Formula; Space group; Case; Functional; Remark; Result; lab value
hexagonal Co1 Cu1; P-6m2; -; MACE-MPA-0 (machine-learned potential); -; lowest optical-branch frequency at the BZ center (negative for an imaginary mode) 109.6 1/cm; -
rhombohedral BiI3; -; -; PBE+D3(BJ); doubtful; directional harmonic mean hole mass ⟨1/m_h*⟩⁻¹ 1.317 mₑ; -
trigonal ordered SnSe1.75S0.25; P3m1; -; rVV10; -; bulk modulus B 35 GPa; -
orthorhombic Fe1 Nb1 O4; Cmmm; chlorine dopant on an oxygen site (next to 2 Fe and 1 Nb), +2% (001) epitaxial strain ({001} in tetragonal indexing), dopant fraction 1/16; GGA-PBEsol; not the ground state; "lattice parameter a 6.659 Å; unit cell dimension b 6.833 Å; unit cell dimension c 3.044 Å; average nearest-neighbor distance at the 3-coordinate dopant site 2.331 Å; per-atom volume change ΔV/V_0 1.662 %"; -
chalcopyrite CdGeAs2; -; -; r²SCAN; -; calculated E_gap (HOMO-LUMO) 0.101 eV; -
orthorhombic Pd1 S2; Pbca; neutral palladium-site vacancy, 24-atom supercell; LDA; -; "average outward breathing displacement of the defect's nearest neighbours 0.066 Å; displacement d_max of the most displaced host atom 0.224 Å"; -
Ni3Sb4; C2/m; -; PET-OMat-S (machine-learned potential); -; cell volume per atom 18.9 Å^3/atom; -
monoclinic Pt1 S4 Sn1; P2/m; two-dimensional (2D) nanosheet, 2-layer; LDA; -; ionization potential 6.27 eV; -
BeZnO2; I-42d; (110) surface, 6.1 Å film; GGA-PBEsol; -; electron affinity χ 3.74 eV; -
trigonal Ag2 As1 Na1 P1 Sc1; P321; -; LDA; -; calculated E_g 0.00 eV; -
(0001) hexagonal As3 N1 Si3 surface; P63/m; thickness t = 3.8 Å; PBEsol+D3(BJ); -; calculated E_g 2.16 eV; -
monoclinic O8 Si3 Zr1; P2/m; -; rigid-ion Morse (force field); -; cell volume per atom 9.4 Å^3/atom; -
monoclinic Mn2 O7 V2; C2/m; -; MACE-MPA-0 (machine-learned potential); -; cell volume per atom 13.5 Å^3/atom; volume 12.85 Å³/atom (diffraction)
Ga1 Sb1; -; (10-10)-oriented film, ~11 Å thick; GGA-PBE; -; calculated E_g 0.44 eV; -
trigonal Al1 In1 N3 Sc1; P-3m1; oxygen dopant on a nitrogen site (next to 6 In), 1-in-24 replacement; r²SCAN; -; "lattice parameter a 3.116 Å; unit cell dimension c 15.39 Å; average nearest-neighbor distance at the 6-coordinate dopant site 2.322 Å; per-atom volume change ΔV/V_0 0.021 %"; -
stishovite (SiO2); P42/mnm; (110) slab, thickness t = 11.9 Å; GGA-PBE; -; ionization potential 7.96 eV; SiO2 (amorphous): ionisation energy 9.4 eV
monoclinic ordered Sc0.5In0.25Al0.25N; C2/m; -; PET-OMAD-S (machine-learned potential); -; lowest optical-branch frequency at the BZ center (negative for an imaginary mode) 158.5 1/cm; -
trigonal C3 Si2 Sn1; P3m1; neutral antisite carbon on the silicon sublattice (site 2 of 2), 54-atom supercell, referenced to the pure elements; GGA-PBEsol; -; energy of formation 4.60 eV; -
monoclinic N8 Ta1 W7; Pm; -; GGA-PBEsol; -; DOS within ~0.4 eV of E_F 0.472 states/eV per atom; -
trigonal As1 Cr1 In1 O6; P312; -; PW91; doubtful: it includes the strain energy of another functional's geometry; E_f -1.28 eV atom⁻¹; -
(010) monoclinic Al1 Si2 Sn1 Y2 surface; C2/m; thickness t = 6.2 Å; revPBE; -; DOS within ~0.2 eV of E_F 0.529 states/eV per atom; -
corundum-type In2O3; R-3c; (0001) surface, 9.8 Å film; revPBE; doubtful: it includes the strain energy of another functional's geometry; surface energy σ 0.97 J m-2; -
monoclinic C5 Ta2 Zr3; C2/m; titanium dopant on a zirconium site (site 2 of 2), 1-in-9 replacement; r²SCAN; -; ΔE_sub 0.36 eV; -
monoclinic ZrO2; P21/c; -; GGA-PBEsol; -; "lattice parameter a 5.128 Å; unit cell dimension b 5.212 Å; unit cell dimension c 5.296 Å"; a = 5.147, b = 5.205, c = 5.319 Å (powder XRD, on the paper's own axes)
trigonal Bi1 Br9 Cs3 Sb1; P3m1; neutral bromine-site vacancy (next to 1 Sb), 28-atom supercell; HSE06@PBE; -; "calculated E_gap (HOMO-LUMO) 1.270 eV; total spin moment per cell 1 μB; highest spin magnetic moment among all atomic sites 0.297 μB"; -
monoclinic Bi1 Sb1 Te3; P2/m; -; PET-MAD-S 1.6+D3(BJ) (machine-learned potential); without LO-TO splitting; highest Γ-point phonon frequency 168 1/cm; Bi1 Sb1 Te3 (alloy, R-3m): highest zone-centre phonon 155.5 cm⁻¹ (Raman)
(100) orthorhombic Al1 B2 Fe2 surface; Cmmm; thickness t = 7.2 Å; GGA-PBEsol; -; "average nearest-neighbor distance 1.981 Å; slab thickness between the outermost nuclei 5.858 Å; minimum distance between any two atoms 1.757 Å"; -
cubic ordered Cd0.25Zn0.75S; P-43m; bismuth dopant on a cadmium site, 1-in-4 replacement; GGA-PBEsol; doubtful: the moment doesn't fit the electron count, so bands are partly filled on this k-mesh; "total spin moment per cell 0.751 μB; highest spin magnetic moment among all atomic sites 0.147 μB"; -
orthorhombic ordered TaW0.5Mo0.5Se4; Pmm2; neutral selenium-site vacancy (next to 2 Ta and 1 W), 24-atom supercell; PBE+D3(BJ); -; DOS within ~0.4 eV of E_F 0.400 states/eV per atom; -
rock-salt NaBr; Fm-3m; -; TPSS; -; "longitudinal wave velocity of the polycrystalline aggregate 3.241 km s⁻¹; transverse elastic wave velocity in the polycrystal 1.891 km s⁻¹; θ_D from the mean sound velocity 207.8 K"; longitudinal speed of sound 3.28 km/s (at 298 K), transverse speed of sound 1.912 km/s (rock salt, 300 K, Hill average of single-crystal elastic constants, ultrasonic pulse), Debye temperature 225 K (cubic, single crystal)
monoclinic ordered Zr0.25Ti0.75Si; Pm; neutral antisite zirconium on the titanium sublattice (site 2 of 3), 32-atom supercell; GGA-PBEsol; -; "average outward breathing displacement of the defect's nearest neighbours 0.053 Å; displacement d_max of the most displaced host atom 0.074 Å"; -
orthorhombic ordered In0.5Al0.5As0.25Sb0.75; Amm2; -; PBE+D3(BJ); -; cell volume per atom 30.4 Å^3/atom; -